DFT results

| compound | symmetry | case | functional | remark | result | expt. |
|---|---|---|---|---|---|---|
| AuCu3-type USn3 | - | (111) surface | r²SCAN | - | E_vac − E_F 3.92 eV | - |
| Al8BiAs7 | F-43m, cubic | (100) surface | r²SCAN | - | γ_surf 1.03 J m-2 | - |
| Ge5Te6 | R-3m, rhombohedral | - | r²SCAN | - | bulk modulus B_0 32 GPa | - |
| chalcopyrite zinc silicon arsenide | - | - | AMSET without the carriers' screening of phonons (r2SCAN's bands fitted to HSE06's, with spin-orbit coupling) | - | hole mobility at 600 K (AMSET) 125 cm²/(V s); AMSET-calculated p-type power factor maximized over carrier concentration at 600 K 39.2 μW/(cm K²); AMSET-predicted Seebeck coefficient α at n_h = 10¹⁹ cm⁻³ and T = 600 K 358 uV/K; peak p-type ZT at 600 K with an assumed lattice thermal conductivity 0.97; second-best-axis μ_p at 600 K computed with AMSET 116 cm²/(V s); Fröhlich scattering rate for holes in the pristine material at 600 K 28.4 per ps | - |
| Ga2Al4O9 | P-3c1, trigonal | - | r2SCANh | - | magnetic moment 0.00 μB/atom | - |
| β-gallium(II) sulfide | P6_3/mmc, hexagonal | - | rev-vdW-DF2 | - | magnetic moment 0.00 μB/atom | - |
| α-trimanganese tetraoxide | - | - | r2SCAN+U | - | formation energy from the elements -2.06 eV atom⁻¹ | formation enthalpy = -1387.8 kJ/mol (298 K) |
| ZnCN2 (zinc cyanamide) | I-42d, tetragonal | - | Boltzmann equation in r2SCAN+rVV10 | - | coherence fraction κ_C/(κ_P + κ_C) at 300 K from r2SCAN BTE calculations 8.75 %; ratio of maximum to minimum directional lattice thermal conductivity at 300 K from the Boltzmann transport equation with the r2SCAN functional 1.28; lowest principal lattice thermal conductivity at 300 K from the phonon Boltzmann equation with r2SCAN force constants 4.87 W/m-K; r2SCAN Boltzmann-equation mean phonon linewidth relative to frequency at 300 K 2.66 %; direction-averaged lattice contribution to the thermal conductivity at 300 K from Boltzmann transport theory at the r2SCAN level 5.32 W/m-K | - |
| CuV2O6 (copper metavanadate) | P-1, triclinic | temperature: 300 | HSE | without scattering by spins | κ_L along the highest-κ_L direction (BTE, HSE06, 300 K) 6.51 W/m-K; average lattice thermal conductivity without isotope scattering at 300 K from the Boltzmann transport equation using HSE06 4.48 W/m-K; lattice thermal conductivity along the a axis at 300 K from the Boltzmann transport equation with HSE06 6.12 W/m-K; HSE06 phonon thermal conductivity in the b direction at 300 K from Boltzmann transport theory 4.30 W/m-K; κ_L along c at 300 K (HSE06, phonon BTE) 3.85 W/m-K | - |
| FeSi-type ruthenium monosilicide | P2_13, cubic | - | G0W0 with the Wannier-Mott model (from r2SCAN) | estimated for the indirect exciton, with the direct one at 0.55 eV, and with the binding by the Wannier-Mott model | calculated optical energy gap from BSE on top of G0W0 0.43 eV | band gap = 0.31 eV (activated resistivity) |
| Cs2CuO2 | I4/mmm, tetragonal | (001) surface | r2SCAN+rVV10 | - | γ_surf 0.26 J m-2 | - |
| Mn2GaPaO6 | R3, rhombohedral | - | r2SCAN, with HSE06's ε∞ | - | max. k_t² 9.8 %; maximum longitudinal piezoelectric voltage coefficient 76.8 mV m/N; maximum piezoelectric energy-harvesting FOM (e31,f)²/(ε_0ε_r) 3.3 GPa; maximum thickness-shear mode (TSM) coupling k² 10.9 % | - |
| P (phosphorus) | P-3m1, trigonal | - | HSE | - | calculated E_gap 0.80 eV | P (black phosphorus, orthorhombic, Cmce): band gap = 0.34 eV (direct, approximate) |
| ScVSi | P4/nmm | - | GGA-PBEsol | - | formation energy from the elements -0.68 eV atom⁻¹ | - |
| Tl2O3 (thallic oxide) | Ia-3, cubic | - | r2SCAN+rVV10 | - | bulk modulus B_0 135 GPa | bulk modulus = 156 GPa (cubic bixbyite-type, 300 K, high-pressure angle-dispersive powder XRD) |
| BaSr4O5 | C2/m, monoclinic | - | HSE | - | calculated E_gap 4.39 eV | - |
| Tb2Mg3Ni2 | Cmmm | (010) surface, no spin | r²SCAN | - | γ_surf 0.86 J m-2 | - |
| GdZnSn | P6_3/mmc, hexagonal | - | r²SCAN | - | formation energy from the elements -0.66 eV atom⁻¹ | - |
| NdNiSi3 | Cmmm | - | r²SCAN | - | calculated density 5.56 g/cm3; ΔE vs. competing phases 7 meV/atom; density of states at the Fermi energy 0.24 per eV per atom | - |
| CuGa2AsTe2 | I-4m2 | - | HSE | - | κ_L along the highest-κ_L direction (BTE, HSE06, 300 K) 13.84 W/m-K | - |
| CaGeTe2 | Pm, monoclinic | - | phonons at Γ and the response to a field (r2SCAN) | - | static relative permittivity supplied to AMSET 23.1; effective PO phonon energy ħω_PO 20 meV | - |
| InGaTe | Imma | (001) surface | r²SCAN | - | γ_surf 0.17 J m-2 | - |
| Co2P3O10 | P-1, triclinic | - | r2SCAN+U | - | bulk modulus B_0 46 GPa | - |
| K3HfS3 | C2/m, monoclinic | - | r2SCAN+rVV10 | - | cell volume per atom 29.7 Å³/atom | - |
| ScAsS | P4/nmm | - | r²SCAN | - | calculated density 4.62 g/cm3; ΔE vs. competing phases 59 meV/atom; cohesive energy of the solid 4.80 eV atom⁻¹; density of states at the Fermi energy 0.08 per eV per atom | - |
| Li2BiNi3O8 | R-3, rhombohedral | - | r2SCAN+U | without scattering by spins | lattice thermal conductivity along the a axis at 300 K from the Boltzmann transport equation with r2SCAN+U 9.94 W/m-K; lattice thermal conductivity along the b axis at 300 K (BTE, r2SCAN+U) 9.94 W/m-K; κ_L along c at 300 K (r2SCAN+U, phonon BTE) 11.10 W/m-K; lattice thermal conductivity along the most conductive direction at 300 K (BTE, r2SCAN+U) 11.10 W/m-K; directionally averaged isotopically pure lattice thermal conductivity κ_lat at 300 K from the Boltzmann transport equation with r²SCAN+U 10.42 W/m-K | - |
| Ca5(BO3)3F | Cm, monoclinic | - | r2SCANh | - | formation energy from the elements -3.25 eV atom⁻¹ | - |
| alpha-BeCl2 | Ibam | - | HSE06+D3 | - | magnetic moment 0.00 μB/atom | - |
| TiTa5C4 | C2/m | - | the bands' velocities (r2SCAN, with PBEsol's spin-orbit correction) | - | plasma frequency ω_p (r²SCAN, with any spin-orbit correction) 3.01 eV | - |
| scheelite-type barium tungstate | I4_1/a, tetragonal | - | HSE | - | high-frequency dielectric constant 3.13; min. optical phonon freq. (Γ point) 65 cm-1; max. Gamma-point phonon frequency (incl. LO/TO splitting) 960 cm-1 | - |
| Zr3GaC2 | P6_3/mmc, hexagonal | (10-10) surface | r²SCAN | - | γ_surf 1.87 J m-2 | - |
| Ca2Cu3SbO6 | R-3c, rhombohedral | - | Kwant, on bands from HSE06 with spin-orbit coupling | - | tunnel current density J_tun at a reverse voltage of 0.3 V -3.9 log₁₀ of A/cm² | - |